Calculations on AlIn<sub>3</sub>P<sub>4</sub>(11-20) (space group R-3m, #166) (3.8 Å thick) with MS-PBEl yield a calculated E<sub>g</sub> (direct) of 0.212 eV. In experiments on AlIn3P4 (alloy, P63mc), the band gap is 2.05 eV (nanostructure, 300 K, cathodoluminescence).

With rMS-RPBEl, we obtain for Zn<sub>3</sub>Mg<sub>2</sub>S<sub>5</sub>(100) (space group Imm2, #44) (5.8 Å thick) a calculated E<sub>g</sub> (direct) of 3.258 eV.

Calculations on AlRbS<sub>2</sub>(110) (space group Ama2, #40) (10.5 Å thick) with DFT-HSE06 yield a calculated E<sub>g</sub> (direct) of 3.614 eV.

Calculations on AlGaSe<sub>3</sub>(11-20) (space group R3c, #161) (6.4 Å thick) with DFT-r2SCAN (remark: doubtful: the cells may differ in a second way, such as a distortion that only some of them made, so their differences needn't come from the stated change) yield a calculated E<sub>g</sub> (direct) of 1.157 eV.

With HSE12s, we obtain for the (100) surface of Na2CrO4 (space group I-42m) (13.8 Å film) a calculated E<sub>g</sub> (direct) of 4.564 eV.

With DFT-PBEsol, we obtain for Ga<sub>2</sub>InAs<sub>3</sub>(100) (space group C2, #5) (12.3 Å thick) a calculated E<sub>g</sub> (direct) of 0.752 eV.

With PBE0@PBE, we obtain for SnZrCa<sub>2</sub>S<sub>6</sub>(010) (space group P2<sub>1</sub>/c, #14) (7.0 Å thick) a calculated E<sub>g</sub> (direct) of 2.955 eV.

Calculations on the (11-20) surface of Pb4SnSSe4 (space group R3m) (6.4 Å film) with DFT-r2SCAN yield a calculated E<sub>g</sub> (direct) of 0.845 eV.

Calculations on a sheet of SbSeCl (space group R-3m) (3 layers) with DFT (LDA) yield a calculated E<sub>g</sub> (direct) of 0.832 eV.

Calculations on AuKTe<sub>2</sub>(100) (space group P4/mbm, #127) (8.0 Å thick) with DFT-HSE06 yield a calculated E<sub>g</sub> (direct) of 1.862 eV.

With mBEEF, we obtain for the (100) surface of K2MgGeS4 (space group I-42m) (7.6 Å film) a calculated E<sub>g</sub> (direct) of 3.618 eV.

With DFT-r2SCAN, we obtain for CeBaN<sub>2</sub>(11-20) (space group P6<sub>3</sub>/mmc, #194) (5.5 Å thick) a calculated E<sub>g</sub> (direct) of 0.580 eV.

With HISS, we obtain for Zn<sub>2</sub>CdTe<sub>3</sub>(010) (space group Imm2, #44) (6.6 Å thick) a calculated E<sub>g</sub> (direct) of 2.768 eV.

Calculations on Cd<sub>2</sub>KF<sub>5</sub>(100) (space group Immm, #71) (3.5 Å thick) with HISS yield a calculated E<sub>g</sub> (direct) of 6.527 eV.

With optB88-vdW, we obtain for the (111) face of cubic diamond (carbon) (H-terminated 8.2 Å slab) a calculated E<sub>g</sub> (direct) of 2.733 eV. When bulk C (Fd-3m) is measured, the smallest direct gap is 7.3 eV (ultraviolet reflectance with Kramers-Kronig analysis).

With HSEsol, we obtain for CuSr<sub>2</sub>O<sub>2</sub>Br (space group R-3m, #166) a calculated E<sub>g</sub> (direct) of 4.250 eV.

Calculations on the (001) surface of LuVO4 (space group P2/c) (7.6 Å film) with DFT-HSE06 yield a calculated E<sub>g</sub> (direct) of 3.998 eV. Measurements on bulk LuVO4 (I41/amd) find a band gap of 3.87 eV (luminescence excitation spectra).

Calculations on a two-dimensional structure of ZnLiCl<sub>3</sub> (space group Cmc2<sub>1</sub>, #36) (2 ML) with HSE03 yield a calculated E<sub>g</sub> (direct) of 5.873 eV.

Calculations on VAgK<sub>2</sub>Se<sub>4</sub> (space group Fddd, #70) with HISS yield a calculated E<sub>g</sub> (direct) of 2.352 eV.

With HISS, we obtain for Zn<sub>2</sub>SrCs<sub>2</sub>S<sub>4</sub>(010) (space group C2/m, #12) (4.1 Å thick) a calculated E<sub>g</sub> (direct) of 3.023 eV.

With DFT-PBEsol, we obtain for scheelite-type sodium perrhenate(001) (11.5 Å thick) a calculated E<sub>g</sub> (direct) of 3.445 eV.

Calculations on cesium strontium bromide(11-20) (space group R3c, #161) (8.4 Å thick) with SCAN+rVV10 yield a calculated E<sub>g</sub> (direct) of 4.831 eV.

With N12-SX, we obtain for MgBaAsF(100) (space group P4/nmm, #129) (6.5 Å thick) a calculated E<sub>g</sub> (direct) of 1.694 eV.

With DFT-r2SCAN, we obtain for TiNa<sub>2</sub>TeO<sub>6</sub>(11-20) (space group R-3, #148) (5.4 Å thick) a calculated E<sub>g</sub> (direct) of 2.931 eV.